{"formula": "Mg₂Ni₂In", "sg": "P4/mbm, No. 127", "xc": "r2SCAN meta-GGA", "volume [Å³/atom]": 16.4}
{"formula": "LaNiGeH", "sg": "P4/nmm, No. 129", "xc": "r2SCAN meta-GGA", "volume [Å³/atom]": 16.5}
{"formula": "Ba₂GeP", "sg": "Pnma, No. 62", "xc": "r2SCAN+rVV10", "volume [Å³/atom]": 34.7}
{"formula": "Na₂AuP", "sg": "Cmcm, No. 63", "xc": "HSE06 hybrid DFT", "volume [Å³/atom]": 21.7}
{"formula": "AgNbCl₆", "sg": "C2, No. 5", "xc": "r2SCAN+rVV10", "volume [Å³/atom]": 25.7}
{"formula": "Sr₂HfTe₄", "sg": "Pbam, No. 55", "xc": "r2SCAN+rVV10", "volume [Å³/atom]": 34.7}
{"formula": "BaIrSn₃", "sg": "I4mm, No. 107", "xc": "r2SCAN meta-GGA", "volume [Å³/atom]": 26.6}
{"formula": "Rb₂AgCuI₄", "sg": "I4̄2m, No. 121", "xc": "r2SCAN meta-GGA", "volume [Å³/atom]": 35.9}
{"formula": "ThRu", "sg": "Cmcm, No. 63", "xc": "rev-vdW-DF2", "volume [Å³/atom]": 22.2}
{"formula": "CuGe₂ICl₂", "sg": "P3̄m1, No. 164", "xc": "r2SCAN+D4", "volume [Å³/atom]": 27.8}
{"formula": "CsSrBi6", "sg": "R-3m", "xc": "r2SCAN meta-GGA", "volume [Å³/atom]": 38.5}
{"formula": "Ga₂BiAs", "sg": "P4̄m2, No. 115", "xc": "r2SCAN+rVV10", "volume [Å³/atom]": 26.8}
{"formula": "KLiS", "sg": "P4/nmm, No. 129", "xc": "r2SCAN meta-GGA", "volume [Å³/atom]": 21.5}
{"formula": "ZrBeB₄", "sg": "Cmmm, No. 65", "xc": "r2SCAN meta-GGA", "volume [Å³/atom]": 8.7}
{"formula": "ZnAu2O4", "sg": "Fddd", "xc": "r2SCAN meta-GGA", "volume [Å³/atom]": 13.7}
{"formula": "KNaTiO₃", "sg": "C2/c, No. 15", "xc": "r2SCAN+rVV10", "volume [Å³/atom]": 14.0}
{"formula": "CsHgSbSe₃", "sg": "Cc, No. 9", "xc": "r2SCAN+rVV10", "volume [Å³/atom]": 32.5}
{"formula": "K₂NbO₃(OH)", "sg": "Pc, No. 7", "xc": "r2SCAN meta-GGA", "volume [Å³/atom]": 13.4}
{"formula": "Cs2ZnNi3S4", "sg": "C222", "xc": "GGA-PBEsol", "volume [Å³/atom]": 20.2}
{"formula": "Cs₂CdH₄", "sg": "I4/mmm, No. 139", "xc": "r2SCAN+rVV10", "volume [Å³/atom]": 19.7}
{"formula": "TiSnF₆", "sg": "R3̄, No. 148", "xc": "r2SCAN+rVV10", "volume [Å³/atom]": 14.7}
{"formula": "Ba₃ZnMoO₇", "sg": "Cmcm, No. 63", "xc": "r2SCAN meta-GGA", "volume [Å³/atom]": 14.8}
{"formula": "ThSi2-type BaGe₂", "measured": "volume = 27.76 Å³/atom (diffraction)", "xc": "r2SCAN meta-GGA", "volume [Å³/atom]": 28.2}
{"formula": "Rb2Po2O5", "sg": "Imm2", "xc": "r2SCAN meta-GGA", "volume [Å³/atom]": 19.4}
{"formula": "Hf₈TiSi₇O₃₂", "sg": "I4̄2m, No. 121", "xc": "r2SCAN+rVV10", "volume [Å³/atom]": 10.9}
{"formula": "PbLuCuSe3", "sg": "Cmcm", "xc": "HSE06 hybrid DFT", "volume [Å³/atom]": 23.7}
{"formula": "Zr₄P₃Te₂", "sg": "R3̄m, No. 166", "xc": "r2SCAN+rVV10", "volume [Å³/atom]": 22.2}
{"formula": "LiCa₂SbTe₄", "sg": "I4/mmm, No. 139", "xc": "rev-vdW-DF2", "volume [Å³/atom]": 30.4}
{"formula": "K₂HfTe₃", "sg": "P6₃/mcm, No. 193", "xc": "r2SCAN+rVV10", "volume [Å³/atom]": 35.1}
{"formula": "KYI₃", "sg": "P6₃, No. 173", "xc": "r2SCAN+rVV10", "volume [Å³/atom]": 40.9}
{"formula": "CuBeAlTe₃", "sg": "I4̄2d, No. 122", "xc": "r2SCAN meta-GGA", "volume [Å³/atom]": 25.8}
{"formula": "KSrP", "sg": "Pnma, No. 62", "xc": "r2SCAN meta-GGA", "volume [Å³/atom]": 31.9}